Computed values

[GGA-PBEsol] BiCl6HgRb (space group P312): mean atomic volume = 33.5 Å³ per atom
[HSE06+BSE] AlO4ScZn (space group R3m): E_B of the lowest-lying direct exciton = 0.485 eV, lowest optically allowed excitonic transition energy = 4.581 eV, real part of the complex refractive index at 589 nm with excitonic effects = 2.003
[DFT-LDA] NaScTe2 (space group P-3m1): calculated lowest direct band-gap energy E_dir = 0.982 eV
[GGA-PBEsol] Al2MgO6Sn (space group R3), (0001) in-plane biaxial strain of +0.5%: static ε_r = 11.4
[HSE03] Li5Pd (space group P-62m): D(E) averaged from about 0.2 eV below to about 0.2 eV above E_F = 0.312 states/eV per atom
[BLYP] strontium nitride fluoride (space group R-3m) (remark: doubtful): harmonic average of the effective mass of holes over crystal directions = 2.839 mₑ
[GGA-PBEsol] monoclinic indium vanadate (space group C2/m) (remark: without LO-TO splitting): maximum zone-center phonon frequency (no LO-TO splitting) = 958 cm^-1 [observed: InVO4 (Cmcm): highest zone-centre phonon = 918 cm⁻¹ (Raman)]
[PET-OMat-S (machine-learned potential)] AgAu3Br3I (space group Cm): lowest zone-center optical phonon frequency (negative if imaginary) = 13.25 cm^-1
[mBEEF] AlInSb2 (space group P2/m): calculated band gap = 0.00 eV
[GGA-PBEsol] C5NbSi3Ti (space group P3m1) (remark: without LO-TO splitting): maximum zone-center phonon frequency (no LO-TO splitting) = 792 cm^-1
[MACE-MPA-0 (machine-learned potential)] AlCaNbO6Sr (space group F-43m): Hill shear modulus = 87.58 GPa, E_Hill = 223.9 GPa, highest phonon frequency at q = 0 for the cell used in the calculation = 826.3 cm^-1, Voigt-Reuss-Hill Poisson ratio ν_VRH = 0.278, v_L (polycrystal) = 7.726 km/s, v_t (polycrystal) = 4.282 km/s
[r2SCAN+D3(BJ)] InMg5Zn (space group P4/mmm): calculated band gap = 0.00 eV
[HSE] Ba2ZrTiN4 (space group P4mm): lattice constant a = 4.046 Å, c = 8.283 Å, mass per unit volume = 5.753 g/cm³, mean NN distance = 2.182 Å, minimum first-shell coordination distance d_min of Ba = 2.799 Å, maximum distance from Ba to its first-shell neighbors = 3.462 Å
[HSE] Ga2GeRb2Si (space group P-6m2): calculated band gap = 0.53 eV
[GGA-PBEsol] yttrium orthoaluminate (space group P63cm): electron effective mass m* = 0.41 mₑ
[optB88-vdW] MoPt4W (space group P4/mmm), [001] axis strained by +2.4%, remaining dimensions unchanged: D(E) averaged from about 0.2 eV below to about 0.2 eV above E_F = 0.721 states/eV per atom, energy relative to the unstrained structure = 10.67 meV/atom, uniaxial stress σ (positive in tension) = 8.814 GPa